Simulation summary

At the DFT (PBEsol) level, a (110)-oriented surface of Heusler MnNi2Al (d_slab = 8.1 Å) shows a work function of 4.77 eV.
According to SevenNet-0 (machine-learned potential), MgZn2Cd3O6 [Cm, no. 8] has a volume of 14.5 Å³ per atom.
At the LDA+U level, a sheet of CuSnO2 [P4mm] (2 layers) (remark: doubtful) shows a density of states within about 0.2 eV of the Fermi level of 0.309 states/eV per atom.
At the DFT (PBEsol) level, the (100) surface of orthorhombic ZnSiN2 [Pna21] (5.2 Å film) shows an ionization potential of 5.60 eV.
At the DFT (PBE) level, the (110) surface of Sn7S2Se5 [C2/m] (8.1 Å film) shows a calculated smallest direct gap of 0.890 eV.
At the PET-OMat-S (machine-learned potential) level, KMnFeAs2 [Cmme, no. 67] shows a volume of 20.6 Å³ per atom.
According to DFT (PBE), a free-standing 2D crystal of ordered ZrNCl0.75I0.25 has a mean electron mass of 0.32 electron masses.
In experiments on GaP (F-43m), the surface energy is 2.6 J/m² (single crystal, (100) face, indentation bend fracture). According to DFT (PBE), the (11-20) surface of wurtzite GaP [P63mc] (7.6 Å film) has a surface energy of 0.64 J/m².
As measured, Co (β (HCP), P63/mmc) has a mean surface energy of 2.1 J/m². At the SevenNet-l3i5 (machine-learned potential) level, the (10-10) surface of hcp Co [P63/mmc] (10.8 Å film) shows a surface energy of 2.12 J/m².
At the DFT (PBE) level, a free-standing 2D crystal of NaAgBi2Cl8 shows an ionization potential of 6.23 eV.
As measured, LaNbO4 (C2/c) has a volume of 13.85 Å³/atom (diffraction). At the PET-MAD-S 1.6 (machine-learned potential) level, scheelite lanthanum niobate (remark: doubtful: this method may have relaxed the cell to another structure than the given one) shows a volume of 13.8 Å³ per atom.
According to DFT (PBEsol), a (110)-oriented surface of fluorite-type lanthanum dihydride [Fm-3m, no. 225] (d_slab = 7.9 Å) has a distance between the film's outermost nuclei of 5.852 Å and a shortest distance between two atoms of 2.273 Å.
At the DFT (r2SCAN) level, a neutral H interstitial defect (H_i) in beta-molybdenum diboride (calculated in a cell of 24 atoms) shows a largest shift of a host atom of 0.071 Å.
According to PBE+D3(BJ), Sn3S5Se [Cm, no. 8] has an energy of formation of -0.50 eV per atom.
According to PBEsol+D3(BJ), a sheet of BiSbSTe2 [R3m] (2 layers) (remark: doubtful) has an electron affinity of 4.42 eV.
At the DFT (LDA) level, a free-standing 2D crystal of zirconium nitride bromide shows an ionization potential of 6.57 eV.